DFT results

According to r2SCAN, cubic Mg2FeH6 (space group Fm-3m) (remark: without LO-TO splitting) has a top zone-centre optical mode of 1993 cm^-1. When Mg2FeH6 (Fm-3m) is measured, the highest zone-centre phonon is 1873 cm⁻¹ (Raman and inelastic neutron scattering).
According to PBEsol, rhombohedral Co6Cu (space group R-3m) has a net spin moment of 1.4 μB/atom.
According to MEAM (force field), PtCu (space group Pm-3m) has a ΔE relative to Amm2 of -62.72 meV/atom.
According to GFN1-xTB (tight binding), cubic B4SbP3 (space group P-43m) has a calculated band gap of 1.6 eV.
At the PBEsol level, ScAuGe (space group P63mc) (+2% biaxial strain in the (11-20) plane) shows a calculated band gap of 0.0 eV.
According to PBEsol, Na4PtO4 (space group I4/m) (remark: doubtful: it includes the strain energy of another functional's geometry) has an enthalpy of formation of -1.2 eV atom⁻¹.
At the PBEsol level, rhombohedral GeSi5N8 (space group R-3m) (biaxially strained by +1.5% in the (0001) plane, cell otherwise fixed) shows a lowest zone-center optical phonon frequency (negative if imaginary) of 210.9 cm^-1, a relative permittivity ε_r (electronic contribution, averaged over directions) of 5.671, a mean long-wavelength refractive index of 2.381 and a signed birefringence (n_ε − n_ω) of 0.004.
At the LDA level, monoclinic Na2AgBi3S6 (space group C2/m) (under biaxial strain of +0.5% in the (001) plane) shows a reciprocal of the direction-averaged inverse hole effective mass of 0.451 m₀.
At the revTPSS level, monoclinic TaNb2AsO10 (space group Pm) shows an electron band mass of 1.18 m₀.
At the GLLB-SC level, spinel Sn3N4 (space group Fd-3m) (at 12 GPa) (remark: doubtful) shows a reciprocal of the direction-averaged inverse hole effective mass of 1.385 m₀.
At the GFN1-xTB (tight binding) level, TaMo3S8 (space group P-6m2) (remark: doubtful: it relaxed to a cell whose proportions differ from the given one's by over 8%) shows an electronic DOS in a window of about ±0.4 eV centered on the Fermi energy of 0.218 states/eV per atom.
At the PBE level, rhombohedral TiScO3 (space group R3c) (lattice fixed to that of TiInO3) shows a net spin moment of 0.2 μB/atom.